Computed values

Compound	Space group	System	expt.	Method	Remark	Result
CdAl4O7	C2/c	Hg substituting for Al (site 2 of 2), 12.5% Hg	-	HSE06@PBE	-	computed widest gap near the Fermi level 2.881 eV; computed gap between filled and empty levels 1.188 eV; net spin moment of the cell 1 μB; largest spin moment on one atom 0.178 μB
Ge3Si5	R3m	-	-	PBEsol	-	computed widest gap near the Fermi level 0.349 eV; computed gap between filled and empty levels 0.349 eV
In3ScN4	Pm	-	-	HSE06	-	computed widest gap near the Fermi level 1.688 eV; computed gap between filled and empty levels 1.688 eV
MgCd2SeTe2	P3m1	As substituting for Te (next to 4 Cd), 1 in 8	-	HSE06	doubtful: a missing or small moment may come from starting with too little spin, or none	computed widest gap near the Fermi level 1.438 eV; computed gap between filled and empty levels 0.000 eV; net spin moment of the cell 0.000 μB; largest spin moment on one atom 0.000 μB
CsI3	Pnma	I-site Te (4-fold site), 4.17% Te substitution	undoped CsI3 (Pnma): band gap = 1.79 eV (single crystal)	PBE+D3(BJ)	-	computed widest gap near the Fermi level 1.029 eV; computed gap between filled and empty levels 0.122 eV
Sb2Se3	-	nanosheet	-	revPBE+D3(BJ)	-	computed widest gap near the Fermi level 0.664 eV; computed gap between filled and empty levels 0.664 eV
Sn2ZnCdO6	R3	Sn-site Cr (site 1 of 2), sublattice concentration 1/8	-	PBEsol	doubtful	computed widest gap near the Fermi level 1.198 eV
SnSiO4	P-42_1m	neutral Si vacancy, 24-site supercell	-	PBE	doubtful	computed widest gap near the Fermi level 1.912 eV
Al4Ga2PAs5	Cm	-	-	HSE06@PBE	-	computed widest gap near the Fermi level 1.920 eV; computed gap between filled and empty levels 1.920 eV
Sn2Zr2S3Se5	P1	-	-	HSEsol	-	computed widest gap near the Fermi level 0.934 eV; computed gap between filled and empty levels 0.934 eV
α-quartz GeO2	P3_221	O-site N, 16.7% N substitution	undoped GeO2 (hexagonal, quartz type, P3121): band gap = 6.6 eV	HSE06@PBE	doubtful	computed widest gap near the Fermi level 2.795 eV
beta-cristobalite SiO2	I-42d	-	SiO2 (phase not stated): band gap = 9.1 eV (298 K)	HSE06@PBE	-	computed widest gap near the Fermi level 7.537 eV; computed gap between filled and empty levels 7.537 eV